Computed values

SnSSe in I212121 by r²SCAN -> theoretical energy band gap 2.0 eV; vs experiment: SnSSe (alloy, P-3m1): band gap = 1.59 eV (nanostructure, diffuse reflectance)
YAlCO in No. 166 by HSE -> theoretical energy band gap 1.3 eV